At the DFT (PBEsol) level, CaCuP (space group P6_3/mmc) shows a density of states within about 0.2 eV of the Fermi level of 0.166 states/eV per atom. According to DFT (PBEsol), ScHfCo2 (space group Fm-3m) has a density of states within about 0.4 eV of the Fermi level of 0.673 states/eV per atom, a spin polarisation near the Fermi level of 9.51 % and a largest spin moment on one atom of 0.541 μB. At the GFN1-xTB (tight binding) level, C5Si4Ta (space group R3m) (at the lattice parameters of GeSi4C5) shows a calculated band gap of 0.00 eV. According to EAM (force field), L12 NiPt3 (space group Pm-3m) has a shear modulus (Hill average) of 74.23 GPa, a Young's modulus (Hill average) of 203.7 GPa, an elastic constant C11 of 332.8 GPa, an elastic constant C12 of 231.6 GPa, an elastic constant C44 of 95.95 GPa and a Poisson's ratio (Hill average) of 0.372. At the HSE06 hybrid DFT level, O7RuSr3Zr (space group I4mm) shows a largest spin moment on one atom of 1.212 μB. At the PET-MAD-S 1.6 (machine-learned potential) level, Pb3Hg3Se2Te4 (space group P3m1) shows a formation energy of -0.30 eV/atom. According to DFT (PBEsol), Cd4O8SiSn (space group I-4) (+0.75% strain applied along the [001] axis) has an energy relative to the unstrained cell of 0.001 meV/atom and a uniaxial stress, positive in tension of 0.313 GPa. At the GFN1-xTB (tight binding) level, 4H-silicon carbide shows an elastic constant C44 of 114.0 GPa. Experimentally, SiC (P63mc) has a C44 of 169 GPa (hexagonal (4H, 6H), single crystal, one value given for both 4H and 6H). According to vdW-DF, HfZrO4 (space group Pc) (-2.4% biaxial strain in the (001) plane, other dimensions held) has an energy relative to the unstrained cell of 19.83 meV/atom and a mean in-plane stress, positive in tension of -11.52 GPa. According to HSE06@PBE, beta-gallium selenide (space group P6_3/mmc) (at 1 GPa) has a calculated band gap of 1.55 eV. Measurements on GaSe (P63/mmc) at ambient pressure find a band gap of 2.0 eV. At the PET-OMAD-S (machine-learned potential) level, In4PAsSb2 (space group R3m) shows a bulk modulus of 48 GPa. At the MS2 level, LiNiOS (space group R3m) shows a density of states within about 0.2 eV of the Fermi level of 0.616 states/eV per atom and a mean Fermi velocity of 2.545 10⁵ m/s. At the PBE+D3(BJ) level, SiAsCl (space group Ima2) (at 0.5 GPa) shows a volume of 25.7 Å³/atom. At the DFT (PBE) level, zinc-blende Si0.5Ge0.5 (space group F-43m) shows a formation energy of 0.03 eV/atom. At the r2SCAN meta-GGA level, ordered AlP0.5As0.5 (space group R3m) shows a mean electron effective mass of 0.32 m_e. At the GLLB-SC level, AlCu2InSe4 (space group P-3m1) (+1.5% strain applied along the [11-20] axis) shows a mean electron effective mass of 0.16 m_e.